First-principles data

Calculations on Ag2BiSbO4 [C2] with DFT-r2SCAN (remark: doubtful: two programs disagree under PBEsol) yield a lattice constant a of 7.931 Å, a lattice constant b of 7.624 Å, a β of the conventional cell of 125.9 ° and a mean distance from the Ag site to its 6 nearest neighbours of 2.775 Å. With DFT-r2SCAN, we obtain for Ir<sub>6</sub>Zn<sub>3</sub>Al<sub>2</sub>Ga [Cmmm, orthorhombic] a lattice constant a of 4.238 Å, a lattice constant b of 12.72 Å, a lattice constant c of 6.012 Å, a density of 15.10 g/cm³ and a mean distance to the nearest neighbour of 2.583 Å. In the lab, unstrained PbSnO3 (phase not stated) shows a density of 8.1 g/cm³. Calculations on PbSnO<sub>3</sub> [C2/m, monoclinic] (+1.5% biaxial strain in the (001) plane) with r²SCAN+rVV10 yield a lattice constant a of 14.44 Å, a lattice constant b of 3.298 Å, a lattice constant c of 7.480 Å, a density of 8.009 g/cm³, a mean distance to the nearest neighbour of 2.096 Å and a shortest distance from Sn to its first shell of neighbours of 2.034 Å. When C13H6F3I2N (P212121) is measured, a = 4.229, b = 14.112, c = 23.312 Å (120 K, diffraction, on the paper's own axes). With HSE06+D3, we obtain for C<sub>13</sub>H<sub>6</sub>F<sub>3</sub>I<sub>2</sub>N [P2<sub>1</sub>2<sub>1</sub>2<sub>1</sub>, orthorhombic] (at 2 GPa) a lattice constant a of 3.955 Å, a lattice constant b of 13.64 Å, a lattice constant c of 22.61 Å, a density of 2.653 g/cm³, a mean distance to the nearest neighbour of 1.281 Å and a shortest distance from I to its first shell of neighbours of 2.059 Å. Calculations on ordered Pb2CdTe0.5S0.5Se2 [C2] (biaxially strained by +0.8% in the (100) plane) with DFT-HSE06 yield a lattice constant a of 7.436 Å, a lattice constant b of 12.89 Å, a lattice constant c of 7.513 Å, a density of 7.546 g/cm³, a mean distance to the nearest neighbour of 2.869 Å and a shortest distance from Se to its first shell of neighbours of 2.756 Å. With DFT-r2SCAN, we obtain for Ca<sub>2</sub>Ag<sub>7</sub>AuP<sub>4</sub> [Pm, monoclinic] (+1.2% biaxial strain in the (001) plane) a lattice constant a of 7.977 Å, a lattice constant b of 4.210 Å, a lattice constant c of 7.890 Å, a density of 7.245 g/cm³, a mean distance to the nearest neighbour of 2.603 Å and a shortest distance from P to its first shell of neighbours of 2.454 Å. With DFT-HSE06, we obtain for Be<sub>2</sub>BO<sub>3</sub>H [R-3c, rhombohedral] (+3% biaxial strain in the (0001) plane) a lattice constant a of 4.568 Å, a lattice constant c of 22.94 Å, a density of 1.871 g/cm³, a mean distance to the nearest neighbour of 1.416 Å, a shortest distance from Be to its first shell of neighbours of 1.456 Å and a longest distance from Be to its first shell of neighbours of 1.660 Å. With DFT-PBEsol, we obtain for Cd<sub>3</sub>HgSeTe<sub>3</sub> [P3m1, trigonal] a lattice constant a of 4.525 Å, a lattice constant c of 14.80 Å, a density of 6.324 g/cm³ and a mean distance to the nearest neighbour of 2.747 Å. With DFT-r2SCAN, we obtain for PdNi<sub>2</sub>InSb [P3m1, trigonal] (+1% biaxial strain in the (0001) plane) a lattice constant a of 4.242 Å, a lattice constant c of 5.317 Å, a density of 9.226 g/cm³, a mean distance to the nearest neighbour of 2.557 Å, a shortest distance from In to its first shell of neighbours of 2.627 Å and a longest distance from In to its first shell of neighbours of 2.817 Å. Calculations on TaRuP [Pnma] with DFT-r2SCAN yield a lattice constant a of 6.306 Å, a lattice constant b of 3.713 Å, a lattice constant c of 7.165 Å, a density of 12.39 g/cm³ and a mean distance to the nearest neighbour of 2.447 Å. With DFT-r2SCAN, we obtain for Ru<sub>2</sub>Co<sub>3</sub>Si<sub>10</sub> [R-3m, rhombohedral] (at 5 GPa) a lattice constant a of 3.720 Å, a lattice constant c of 49.16 Å, a density of 5.579 g/cm³, a mean distance to the nearest neighbour of 2.273 Å, a shortest distance from Co to its first shell of neighbours of 2.221 Å and a longest distance from Co to its first shell of neighbours of 2.306 Å. Calculations on VCr<sub>7</sub> [I4/mmm, tetragonal] with DFT-r2SCAN yield a lattice constant a of 4.021 Å, a lattice constant c of 11.40 Å, a density of 7.476 g/cm³, a mean distance to the nearest neighbour of 2.458 Å, a shortest distance from V to its first shell of neighbours of 2.473 Å and a longest distance from V to its first shell of neighbours of 2.473 Å. Calculations on ZrNb<sub>2</sub>Pt [Ama2, orthorhombic] (at 3 GPa) with DFT-r2SCAN yield a lattice constant a of 5.219 Å, a lattice constant b of 7.413 Å, a lattice constant c of 7.385 Å, a density of 10.97 g/cm³, a mean distance to the nearest neighbour of 2.678 Å and a shortest distance from Zr to its first shell of neighbours of 2.595 Å. With DFT-HSE06, we obtain for Ba2CaMoO6 [C2/m] a lattice constant a of 10.25 Å, a lattice constant b of 5.913 Å, a lattice constant c of 5.950 Å, a density of 5.723 g/cm³, a mean distance to the nearest neighbour of 2.115 Å and a β of the conventional cell of 125.3 °. With DFT-r2SCAN, we obtain for Mn<sub>2</sub>CuPdNi<sub>2</sub> [P4/mmm, tetragonal] (at 4 GPa) a lattice constant a of 2.950 Å, a lattice constant c of 8.551 Å, a density of 8.862 g/cm³, a mean distance to the nearest neighbour of 2.497 Å and a mean distance from the Cu site to its 12 nearest neighbours of 2.567 Å. Calculations on HgZnSeTe [Pmn21] (-1% uniaxial strain along [100]) with DFT-r2SCAN yield a lattice constant a of 4.256 Å, a lattice constant b of 8.745 Å, a lattice constant c of 6.117 Å, a density of 6.893 g/cm³, a mean distance to the nearest neighbour of 2.571 Å and a shortest distance from Hg to its first shell of neighbours of 2.687 Å.